formula & symmetry & case & observed & functional & remark & result \\
\hline
Zn$_3$Sb$_2$As$_4$ & Fd$\bar{3}$m & - & - & r²SCAN+rVV10 & - & volume 21 Å³/atom \\
Zn$_2$SnSiN$_4$ & P2$_1$/c & - & - & r²SCAN+rVV10 & - & volume 12 Å³/atom \\
Cr6PdGa4 & P4/mmm & - & - & DFT-PBEsol & - & bulk modulus 184 GPa \\
La$_{12}$Cu$_5$AlSi$_3$Se$_9$S$_{19}$ & P1 & - & - & rev-vdW-DF2 & - & formation energy -1.6 eV/atom \\
MoC & P42mc & - & MoC (phase not stated): band gap = 0 eV (a metal, no gap) & DFT (r2SCAN) & - & calculated band gap 0.0 eV \\
ScBP$_2$(101) & I$\bar{4}$2d & - & - & DFT (r2SCAN) & perhaps lowered by a distortion & surface energy 0.8 J/m2 \\
V$_3$Fe$_5$Zn$_2$ & Cmmm & - & - & DFT (r2SCAN) & - & density 7.39 g/cm³; energy above competing phases 77 meV/atom; cohesive energy 4.07 eV/atom; states at Fermi level 0.63 per eV per atom \\
Fe$_4$Mo$_3$O$_{15}$ & P3 & - & - & r²SCAN+U & - & density 3.32 g/cm³; energy above competing phases 110 meV/atom \\
Mn2GaAl & I4/mmm & - & - & DFT (r2SCAN) & - & formation energy -0.3 eV/atom \\
triclinic perovskite BiNiO$_3$ & - & - & - & r²SCAN+U & - & formation energy -1.2 eV/atom \\
CuAsS & Imm2 & - & CuAsS (Pnma): volume = 19.37 Å³/atom (diffraction) & DFT (r2SCAN) & - & volume 19 Å³/atom \\
Fr$_2$KSb & Pmn2$_1$ & - & - & r²SCAN+rVV10 & - & formation energy -0.5 eV/atom \\
ZnFe2V3O11 & P-1 & - & - & r²SCAN+U & - & shear modulus 39 GPa; Young's modulus 103 GPa \\
Cu2GaGe & P21/m & no spin & - & DFT (r2SCAN) & - & density 7.21 g/cm³; cohesive energy 3.67 eV/atom; states at Fermi level 0.211 per eV per atom \\
BaScCo$_3$ & P4/nmm & - & - & DFT (r2SCAN) & - & volume 24 Å³/atom \\
Ti2Co3CuGa2 & P42/mcm & - & - & DFT (r2SCAN) & - & shear modulus 86 GPa; Young's modulus 220 GPa \\